Crystal  Symmetry  Case  Method  Remark  Result  experiment
tetragonal USb₂  P4/nmm, no. 129  -  rMS-RPBEl  doubtful: it includes the strain energy of another functional's geometry  formation energy per atom -0.17 eV/atom  formation enthalpy -0.607 eV per atom (at 298 K, from a table of recommended values)
monoclinic Y₂In₂SeS₅  Cm, no. 8  -  r2SCAN+D3(BJ)  -  cell volume per atom 25.8 Å³ per atom  -
hexagonal PbRuO₃  P6₃/mmc, no. 194  -  PBEsol  -  DOS within ~0.4 eV of E_F 0.653 states/eV per atom  -
Ca3Ag2Sn2As4  P-3m1  +1% biaxial strain in the (0001) plane, other dimensions held  HSE06  -  DOS within ~0.4 eV of E_F 0.087 states/eV per atom  -
monoclinic C₆H₅NO₃  P2₁/m, no. 11  at p = 1 GPa  HSE06+D3  -  cell volume per atom 9.3 Å³ per atom  C6H5NO3 (P21/m) at ambient pressure: volume 9.91 Å³/atom (125 K, diffraction)
rhombohedral Zr₂Mn₃Al  R3̄m, no. 166  at p = 5 GPa  optPBE-vdW  -  DOS within ~0.2 eV of E_F 1.058 states/eV per atom  -
RuFeNi4  Pmmm  -  SevenNet-0 (machine-learned potential)  -  lowest ω_opt(Γ) (< 0 if imaginary) 66.18 1/cm  -
Cs2NiF4  I4/mmm  -  PBEsol+SOC  -  maximum site-projected spin moment 1.570 Bohr magnetons; maximum on-site orbital magnetic moment (absolute value) 0.179 Bohr magnetons  -
MgHg4Zn3S8  P3m1  -  r²SCAN  -  directionally averaged hole effective mass (harmonic mean) 0.337 m0  -
orthorhombic Ti₂P  Pnma, no. 62  constrained to the V₂P lattice  AM05  -  DOS within ~0.4 eV of E_F 0.689 states/eV per atom  -
TiNbSb  I4/mmm  -  r²SCAN  -  compression modulus 128 GPa  -
hexagonal TaSnSe₂  P6₃/mmc, no. 194  -  HISS  -  theoretical electronic band gap 0.00 eV  -